Ga3AlP2Sb2 (space group No. 42) by DFT (PBE) => energy relative to the Pmm2 order 0.437 meV/atom
Nb4BCS2 (space group No. 164) by DFT (r2SCAN) => density of states within about 0.2 eV of the Fermi level 0.392 states/eV per atom
ordered Ge0.625Si0.375 (space group No. 156), +1.6% [1-100] uniaxial strain by SCAN => calculated band gap 0.35 eV
B2NP (space group No. 160) by GFN1-xTB (tight binding) => mean electron mass 0.70 electron masses
cesium lead tin bromide (CsPbSnBr5) (space group No. 69) by DFT (PBEsol) => calculated band gap 2.49 eV
SiO2 (space group No. 40), (100) biaxial strain, ε = -1% by DFT (PBEsol) (remark: without LO-TO splitting) => top optical phonon 1193 cm⁻¹ [lab value: unstrained SiO2 (rutile (stishovite), P42/mnm): highest zone-centre phonon = 967 cm⁻¹ (Raman scattering)]
3C-SiC (space group No. 216), ε_biax = +2% in the (111) plane, all other strains zero by EDIP (force field) => energy relative to the unstrained cell 14.50 meV/atom, mean in-plane stress, positive in tension 10.92 GPa
TiMo intermetallic (space group No. 166) by DFT (r2SCAN) => density of states within about 0.2 eV of the Fermi level 1.151 states/eV per atom, mean Fermi velocity 4.196 10⁵ m/s, energy relative to the Cmmm structure 271.7 meV/atom
ReSSe (space group No. 187) by DFT (PBE) => density of states within about 0.2 eV of the Fermi level 0.869 states/eV per atom
4H-Si by LDA+SOC => calculated smallest direct gap 1.094 eV [lab value: Si (phase not stated): smallest direct gap = 3.4 eV (4 K)]
Ni3Sn (space group R-3m), on the lattice of Ni3Fe by DFT (LDA) => net moment 0.14 μB per atom
tungsten sulfide (WS3) (space group No. 191) by DFT (PBE) (remark: doubtful) => density of states within about 0.4 eV of the Fermi level 0.573 states/eV per atom
Ta2Nb2WB5 (space group R-3m), on the lattice of Ta2Nb2WC5 by DFT (PBEsol) => mean distance to the nearest neighbour 2.207 Å, mean distance from the B site to its 6 nearest neighbours 2.212 Å
HfSi4C5 (space group No. 160) by rev-vdW-DF2 (remark: doubtful: it includes the strain energy of another functional's geometry) => energy of formation -0.20 eV per atom
ordered Al0.5Ga0.5N (space group No. 156), (11-20) biaxial strain, ε = -1% by PET-MAD-S 1.6 (machine-learned potential) => lowest optical phonon at the zone centre (negative if imaginary) 190.1 cm⁻¹
GeZrO4 (space group No. 65) by DFT (PBEsol) => lowest optical phonon at the zone centre (negative if imaginary) 122.7 cm⁻¹, mean electronic relative permittivity 4.936, long-wavelength refractive index (mean over directions) 2.222